PBE gives VReSe4 (P-6m2) (on the lattice of MoReSe4) a density of states within about 0.2 eV of the Fermi level of 0.734 states/eV per atom, a spin polarisation near the Fermi level of -7.49 % and a largest spin moment on one atom of 0.897 μB.

PBE0 predicts that ordered Hf0.5Zr0.25Ti0.25O2 (P-4m2) (+1.6% biaxial strain in the (001) plane) has a computed band gap of 4.4 eV.

RPBE gives PbAuOF (P4/nmm) (remark: doubtful) a density of states within about 0.2 eV of the Fermi level of 0.146 states/eV per atom.

rSCAN gives CrAu4 (I4/m) (no spin) a computed band gap of 0.0 eV.

PBE predicts that La2Au3Sb (Pmm2) has a density of states within about 0.2 eV of the Fermi level of 0.535 states/eV per atom.

PET-OMAD-S (machine-learned potential) predicts that TiAl3-type Pd3In (started as I4/mmm (form 2)) has a shear modulus (Hill average) of 49.78 GPa, a Young's modulus (Hill average) of 135.4 GPa, an elastic constant C11 of 210.7 GPa, an elastic constant C12 of 113.4 GPa, an elastic constant C13 of 151.8 GPa and an elastic constant C33 of 197.3 GPa.

r2SCAN predicts that cubic perovskite cesium cadmium bromide has a volume of 34 Å³/atom. Experiment gives CsCdBr3 (Pm-3m) a volume of 30.28 Å³/atom (diffraction).

HSE06@PBE predicts that KH2PO3S (Cm) (+3% biaxial strain in the (100) plane) has a computed band gap of 5.9 eV.

PW91 gives LiBi (P4/mmm) a bulk modulus of 35 GPa.

LDA predicts that MnFe2Pt (Pmm2) has a net magnetic moment of 2.2 μB/atom.

vdW-DF-cx gives AlB5N3As3 (Cm) (remark: doubtful: it includes the strain energy of another functional's geometry) a formation energy of -0.3 eV/atom.

PBE gives t-hafnium oxide (at 2 GPa) (remark: doubtful) a static dielectric constant of 114. Experimentally, HfO2 (phase not stated) has a static permittivity of 25 (gate dielectric).

LAK predicts that ScBi2GaO6 (R3) (on the lattice of ScBi2AlO6) has a mean electron effective mass of 0.62 m_e.

GW (G₀W₀@PBE) gives zinc blende lead sulfide a computed band gap of 1.1 eV. Experiment gives PbS (NaCl type, Fm-3m) a band gap of 0.42 eV.

PBEsol predicts that simple cubic silicon has an elastic constant C44 of 9.62 GPa and a Poisson's ratio (Hill average) of 0.386. In experiments on Si (amorphous), the Poisson's ratio is 0.22 (298 K).

PBE predicts that TaMoN (R3m) has a volume of 13 Å³/atom. In experiments on TaMoN (P4/nmm), the volume is 12.34 Å³/atom (diffraction).